wurtzite gallium nitride by GW (G0W0@PBE) => calculated band gap 2.9 eV [experiment: band gap = 3.39 eV (bulk)]
Sb2SeTe2, sheet, +2.25% biaxial strain in its plane by GGA-PBE (remark: doubtful) => E_vac − E_CBM 4.9 eV
sulvanite copper niobium sulfide by LDA (VWN) => average electron effective mass 1.18 m₀
NiN₂O₆ [Pa3̄] by GGA-PBEsol => crystallographic density D_x 3.053 g/cm^3, average nearest-neighbor distance 1.344 angstrom, length of lattice vector a 7.352 angstrom, average of the 6 shortest interatomic distances from the Ni site 2.043 angstrom [experiment: a = 7.31 Å (diffraction)]
CaMgNH [I4₁md] by PBE+D3(BJ) => average electron effective mass 0.80 m₀
K₄HgAs₂ [R3̄m] by GGA-PBEsol => average electron effective mass 0.25 m₀
Hf₂ZrGeO₈ [Pm] by HSE => calculated band gap 4.5 eV
NaBr [Fm-3m], on the lattice of AgBr by r²SCAN => average electron effective mass 0.32 m₀
AgCuCl2 [P3m1], +1.2% biaxial strain in the (0001) plane by GGA-PBE => reciprocal of the direction-averaged inverse hole effective mass 0.831 m₀, strain energy per atom 0.510 meV/atom, average in-plane stress (σ_xx + σ_yy)/2 (tensile > 0) 0.428 GPa
Hf₃Fe₅B₂ [P4/mbm] by GGA-PBE => length of lattice vector a 8.963 angstrom, c 3.032 angstrom
V₃AlC₂ [P6₃/mmc] by DFT-LDA (remark: doubtful: it includes the strain energy of another functional's geometry) => formation enthalpy -0.6 eV per atom
LuLaRu6Si4 [P6/mmm] by GGA-PBEsol => calculated band gap 0.0 eV
lanthanum yttrium oxide (LaYO₃) [P3m1], (0001) biaxial strain, ε = +3% by GGA-PBE => strain energy per atom 19.34 meV/atom, average in-plane stress (σ_xx + σ_yy)/2 (tensile > 0) 6.519 GPa
SnMgS₂ [P4mm] by rev-vdW-DF2 => formation enthalpy -0.8 eV per atom
tungsten trisulfide (WS₃) [P4/ncc] by r²SCAN (remark: doubtful: it includes the strain energy of another functional's geometry) => formation enthalpy -0.4 eV per atom
MnPtAgPb [F-43m] by DFT-LDA => formation enthalpy 0.2 eV per atom